compound, space group, functional, remark, log moment slope with log volume, hydrostatic bulk modulus [GPa], measured
PdNiTi₂, Pm, r2SCAN meta-GGA, -, 0.26, 161, -
Ru₃Ta₂Ti, P4/mmm, r2SCAN meta-GGA, -, 18.7, 250, -
AlIr₂Co₂Hf₂Mg, P4̄m2, r2SCAN meta-GGA, -, 1.67, 176, -
Ce, Cmcm, r2SCAN meta-GGA, -, 16.3, 41.5, "Ce (Fm-3m): bulk modulus = 18.18 GPa (single crystal, ultrasonic pulse-echo overlap)"
tetragonal GaNiMn₂, -, r2SCAN meta-GGA, -, 1.00, 80.3, -
Mn6GeSi, P4/mmm, r2SCAN meta-GGA, -, 1.09, 138, -
CuZr₂Sc, P4mm, r2SCAN meta-GGA, -, 0.64, 89.0, -
InY₅Si₂, I4/mcm, r2SCAN meta-GGA, -, 0.71, 60.6, -
Mn₁₂Yb₂P₇, P6̄, r2SCAN meta-GGA, -, 1.18, 80.8, -
Mn2RhGe, F-43m, r2SCAN meta-GGA, -, 0.65, 139, -
GaV₆Ti, Amm2, r2SCAN meta-GGA, -, 3.89, 135, -
TlCu₂O₁₀Se₂, C2/m, r2SCAN meta-GGA, -, -0.02, 21.6, -
Rh3Pt4, Immm, r2SCAN meta-GGA, -, 15.4, 240, -
RhMnAsO, P4/nmm, r²SCAN+rVV10, -, 0.25, 76.4, -
Ni₅CrSb, P4/mmm, r2SCAN meta-GGA, -, 1.01, 166, -
CuCo₂Y₂, Immm, r2SCAN meta-GGA, -, 1.44, 90.6, -
Ag2RhF6, P42/mnm, r2SCAN meta-GGA, -, 0.18, 49.2, -
BaCr6S8, R-3, r2SCAN meta-GGA, -, 0.47, 53.4, -
Ni₅Mn₃, Cmmm, r2SCAN meta-GGA, -, 0.66, 167, -
InCoMg₄, Immm, r2SCAN meta-GGA, -, 0.78, 47.7, -
Ga₃Rh₄Fe, P4/mmm, r2SCAN meta-GGA, -, 0.42, 215, -
Al₃GdC₃, P6₃/mmc, r2SCAN meta-GGA, -, -0.01, 164, -
CuZr, Cm, r2SCAN meta-GGA, -, 11.0, 124, CuZr (amorphous): bulk modulus = 101.2 GPa
PdMnSb₄, P2/m, r2SCAN meta-GGA, -, 1.42, 61.9, -
Co4GaGe3, R3, r2SCAN meta-GGA, -, 0.71, 172, -
Al₆Cu₆Ti, Immm, r2SCAN meta-GGA, -, 1.88, 135, -
Y₂La₉Ca, P4/mmm, r2SCAN meta-GGA, -, 1.14, 25.2, -
RuFeVGe, F4̄3m, r2SCAN meta-GGA, -, 2.10, 209, -
IrFeBaO₆, P312, r²SCAN+U, -, 0.30, 77.1, -
Co₃SmB₂, P6/mmm, r2SCAN meta-GGA, 4f moments left out, 3.08, 200, -
Co₆Mn₅Sb, Immm, r2SCAN meta-GGA, -, 0.23, 195, -
GaMn₂Ti₅, I4/mmm, r2SCAN meta-GGA, -, 5.19, 123, -